Calculated properties

formula; symmetry; case; measured; functional; remark; result
wurtz-stannite ZnCu₂SiS₄; -; -; volume = 18.26 Å³/atom (296 K, diffraction); SevenNet-l3i5 (machine-learned potential); -; volume 18 Å³ per atom
GaB₃N₄; No. 215; -; -; PBEsol; -; "mean electronic relative permittivity 4.994; mean lattice thermal conductivity at 300 K 98.62 W/(m K); mean lattice thermal conductivity at 300 K with a single isotope of each element 109.4 W/(m K); long-wavelength refractive index (mean over directions) 2.235; birefringence (extraordinary less ordinary index) 0.000"
Ir₂PtCuAl₄ intermetallic; No. 21; -; -; HSE06; -; bulk modulus 203 GPa
CsLaTi2O6; C2/m; -; -; r²SCAN; doubtful; hole mass (harmonic mean over directions) 1.252 m_e
ordered PbS₀.₂₅Se₀.₅Te₀.₂₅; No. 99; -; -; HSE06; -; calculated band gap 0.6 eV
ordered AlTlS₀.₅Se₁.₅; No. 156; -3% biaxial strain in the (0001) plane, other dimensions held; -; r²SCAN; -; lowest optical phonon at the zone centre (negative if imaginary) 33.37 cm⁻¹
ordered SrCdSi₀.₅Ge₀.₅; No. 99; on the lattice of Sr2Mg2SiGe; -; r²SCAN; -; lowest optical phonon at the zone centre (negative if imaginary) 81.94 cm⁻¹
chromium nitride Cr₃N; No. 182; -3% biaxial strain in the (0001) plane; -; HSE12s; -; "density of states within about 0.2 eV of the Fermi level 0.602 states/eV per atom; energy relative to the unstrained cell 30.55 meV/atom; mean in-plane stress, positive in tension -16.96 GPa"